DFT results

Within HSE06@PBE, MgCdZn4O6 (space group R3, no. 146) is found to have a computed Eg^dir of 2.686 eV.
Within PBE+D3(BJ), ordered Sn0.5Ge0.5O2 (space group Cmmm, no. 65) (+0.75% [010]/[001] shear strain) is found to have a computed Eg^dir of 0.584 eV.
Within r²SCAN, YSc2N3 (space group Cmcm, no. 63) (uniaxial strain ε = -2.25% along [010]) is found to have a computed Eg^dir of 0.908 eV.
NaCuHfSe3 (space group Pnma, no. 62) (uniaxial strain ε = +1.2% along [001]) was studied in optB88-vdW, where its computed Eg^dir equals 0.438 eV. Experiment gives unstrained NaCuHfSe3 (P21/m) a band gap of 1.3 eV (powder, diffuse reflectance).
Ga6AlAs7 (space group R3m, no. 160) was studied in PBEsol, where its computed Eg^dir equals 0.541 eV.
ordered Mg0.5Zn0.5Cl2 (space group P-4m2, no. 115) was studied in GW (G₀W₀@PBE), where its computed Eg^dir equals 6.729 eV.
Pb2ZrHfO6 (space group P4mm, no. 99) was studied in LDA, where its computed Eg^dir equals 2.312 eV.
Within GW (G₀W₀@PBE), ScGaAl2N4 (space group Pm, no. 6) (biaxial ε∥ = +1.6%, (001) plane) is found to have a computed Eg^dir of 4.292 eV.
Within LDA, WCrS2Se2 (space group P3m1, no. 156) (remark: doubtful: the gap is so narrow that the bands may be crossed or inverted) is found to have a computed Eg^dir of 0.531 eV.
ordered Cs0.5Na1.5S (space group C2/m, no. 12) was studied in PBE+D4, where its computed Eg^dir equals 2.029 eV.
Within GW (G₀W₀@PBE), rhombohedral CsGeI3 (biaxial ε∥ = +1%, (11-20) plane) is found to have a computed Eg^dir of 1.238 eV. In experiments on unstrained CsGeI3 (R3m), the band gap is 1.6 eV.
Ga2Al2As3Sb (space group Pm, no. 6) was studied in HSE06, where its computed Eg^dir equals 1.380 eV.
orthorhombic PbBr2 was studied in PBEsol, where its computed Eg^dir equals 3.185 eV. In the lab, it shows a band gap of 4.1 eV (8 K, two-photon excitation spectroscopy).
A nanosheet of PbS was studied in r²SCAN, where its computed Eg^dir equals 2.102 eV.
Within r²SCAN, tsumgallite (HGaO2) is found to have a computed Eg^dir of 4.340 eV. In the lab, HGaO2 (Pnma) shows a band gap of 4.9 eV (nanostructure, UV-vis absorption).
ordered Sn0.0625Si0.4375Ge0.5 (space group P-4m2, no. 115) (at p = 2 GPa) was studied in PBE0@PBE, where its computed Eg^dir equals 1.384 eV.
TaNbSb2O10 (space group Pm, no. 6) was studied in HSEsol, where its computed Eg^dir equals 3.717 eV.
Ba2ZrTiO6 (space group P4/mmm, no. 123) was studied in PBE0, where its computed Eg^dir equals 4.585 eV.
Ga3Sc2Sb5 (space group Imm2, no. 44) (at the lattice parameters of Ga3Al2Sb5) was studied in r²SCAN, where its computed Eg^dir equals 0.802 eV.
vacancy-ordered double perovskite Cs2TeCl6 (biaxial ε∥ = +1%, (001) plane) was studied in PBEsol, where its computed Eg^dir equals 2.798 eV.
Within GW (G₀W₀@PBEsol), Ga4AlAs4Sb (space group Imm2, no. 44) (uniaxial strain ε = -2.4% along [001]) is found to have a computed Eg^dir of 0.823 eV.
NaYbTe2 (space group R-3m) was studied in r²SCAN (remark: 4f levels left out), where its computed Eg^dir equals 2.735 eV.
ZrGeO4 (space group I-4m2, no. 119) (at p = 6 GPa) was studied in HSE06@PBE, where its computed Eg^dir equals 5.400 eV.
LiCuZrS3 (space group Cmcm) (+2.25% biaxial strain in the (001) plane, other dimensions held) was studied in PBEsol, where its computed Eg^dir equals 0.569 eV.